| crystal | space group | system | theory | remark | result | experiment |
|---|---|---|---|---|---|---|
| Pt5AuIn2 | I4/mmm, #139 | - | OFR2 | doubtful: the average over energy may be far from the value at the Fermi level itself, and can even change the other way | electronic density of states near the Fermi level (within about 0.2 eV) 0.550 states/eV per atom | - |
| LaRu2Si2N | I4/mmm, #139 | +3% uniaxial strain along [110] | r²SCAN+SOC | - | electronic density of states near the Fermi level (within about 0.2 eV) 0.204 states/eV per atom; strain energy 8.137 meV/atom; σ (uniaxial, tension positive) 5.491 GPa | - |
| ScGe | Cmcm, #63 | +4.5% shear strain between [001] and [100] | HISS | - | electronic density of states near the Fermi level (within about 0.2 eV) 0.367 states/eV per atom; ⟨v_F⟩ 6.161 10⁵ m/s; strain energy 13.19 meV/atom; tangential stress 4.997 GPa | - |
| Cd4SnTe5 | Immm, #71 | - | r²SCAN+SOC | - | electronic density of states near the Fermi level (within about 0.2 eV) 0.165 states/eV per atom | - |
| ZrNbAs | I4/mmm, #139 | -1.6% biaxial strain in the (001) plane | GGA-PBEsol | - | electronic density of states near the Fermi level (within about 0.2 eV) 0.532 states/eV per atom; half-trace of the in-plane stress tensor (compression negative) -4.698 GPa | - |
| HfRuRh2B | P4/mmm, #123 | - | GGA-PBEsol | - | electronic density of states near the Fermi level (within about 0.2 eV) 0.570 states/eV per atom; Voigt–Reuss–Hill shear modulus 129.3 GPa; E_VRH 331.4 GPa; elastic stiffness constant C11 488.8 GPa; elastic stiffness constant C12 131.1 GPa; elastic stiffness constant C13 138.4 GPa | - |
| 1T-VS2 | - | +1.2% uniaxial strain along [11-20] | r²SCAN | - | electronic density of states near the Fermi level (within about 0.2 eV) 0.344 states/eV per atom; ⟨v_F⟩ 1.380 10⁵ m/s; spin polarization P close to the Fermi level 79.59 %; maximum site-projected spin moment 1.111 μ_B | - |
| ZrNiCuAl | F-43m, #216 | - | GGA-PBEsol | - | electronic density of states near the Fermi level (within about 0.2 eV) 0.445 states/eV per atom; ⟨v_F⟩ 3.763 10⁵ m/s | - |
| BaWO3 | Pm-3m | - | HSEsol | - | electronic density of states near the Fermi level (within about 0.2 eV) 0.275 states/eV per atom | - |
| YTiZr | P3m1, #156 | - | LDA | - | electronic density of states near the Fermi level (within about 0.2 eV) 1.577 states/eV per atom; ⟨v_F⟩ 2.630 10⁵ m/s | - |
| Ti4GaSn | C2/m, #12 | - | r²SCAN+SOC | - | electronic density of states near the Fermi level (within about 0.2 eV) 0.588 states/eV per atom | - |
| Hf2Se3Te | P3m1, #156 | -2.25% uniaxial strain along [1-100] | optB88-vdW | - | electronic density of states near the Fermi level (within about 0.2 eV) 0.189 states/eV per atom | - |
| Pt7Au | Fm-3m | - | LAK | doubtful | electronic density of states near the Fermi level (within about 0.2 eV) 1.468 states/eV per atom | - |
| Y4In3GaSe2 | Pm, #6 | +2.4% uniaxial strain along [010] | HSE06 | - | electronic density of states near the Fermi level (within about 0.2 eV) 0.193 states/eV per atom; strain energy 4.358 meV/atom; σ (uniaxial, tension positive) 2.408 GPa | - |
| MnFeSe2 | P-4m2, #115 | on the lattice of MnFeS2 | vdW-DF-cx | doubtful | electronic density of states near the Fermi level (within about 0.2 eV) 0.602 states/eV per atom; ⟨v_F⟩ 2.108 10⁵ m/s; spin polarization P close to the Fermi level -17.34 %; maximum site-projected spin moment 2.539 μ_B | - |
| Mn2AlB2 MAB phase | - | +3% biaxial strain in the (001) plane | BEEF-vdW | - | electronic density of states near the Fermi level (within about 0.2 eV) 0.527 states/eV per atom; spin polarization P close to the Fermi level 19.17 %; maximum site-projected spin moment 0.524 μ_B; strain energy 25.04 meV/atom; half-trace of the in-plane stress tensor (compression negative) 13.74 GPa | unstrained Mn2AlB2 (Cmmm): ordered moment = 0.71 μB (for Mn, 1.6 K, neutron powder diffraction) |
| Pt5Zn | P4/mmm, #123 | - | r²SCAN | - | electronic density of states near the Fermi level (within about 0.2 eV) 1.169 states/eV per atom; Drude ħω_p (rms average over x, y and z) 6.563 eV; in-plane Drude plasma frequency 7.293 eV; intraband plasma energy for polarisation parallel to the c axis 4.782 eV; directionally averaged resistivity–mean free path product 6.558 10⁻¹⁶ Ω m²; basal-plane ρλ 5.495 10⁻¹⁶ Ω m² | - |
| La3Te2S | P-3m1, #164 | at 6 GPa | GGA-PBEsol | - | electronic density of states near the Fermi level (within about 0.2 eV) 0.612 states/eV per atom; in-plane Drude plasma frequency 3.982 eV; directionally averaged resistivity–mean free path product 16.49 10⁻¹⁶ Ω m²; basal-plane ρλ 17.31 10⁻¹⁶ Ω m²; ρ_0 × λ (∥ c) 15.05 10⁻¹⁶ Ω m² | - |
| BaLaCu4 | P6/mmm, #191 | - | r²SCAN+D4 | doubtful | electronic density of states near the Fermi level (within about 0.2 eV) 0.562 states/eV per atom | - |
| PtCu2Al | F-43m | - | WC | - | electronic density of states near the Fermi level (within about 0.2 eV) 0.313 states/eV per atom; ⟨v_F⟩ 10.29 10⁵ m/s | - |
| TiZrIn | I4mm, #107 | on the lattice of ScZrIn | N12 | - | electronic density of states near the Fermi level (within about 0.2 eV) 0.941 states/eV per atom; ⟨v_F⟩ 2.751 10⁵ m/s | - |
| La5In | P4/mmm, #123 | - | HISS | - | electronic density of states near the Fermi level (within about 0.2 eV) 1.235 states/eV per atom | - |
| TaNb | P2_1/m, #11 | - | TPSS | - | electronic density of states near the Fermi level (within about 0.2 eV) 1.395 states/eV per atom; ⟨v_F⟩ 4.117 10⁵ m/s | - |
| TaCrC | P3m1, #156 | - | OFR2 | - | electronic density of states near the Fermi level (within about 0.2 eV) 0.448 states/eV per atom; ⟨v_F⟩ 3.804 10⁵ m/s | - |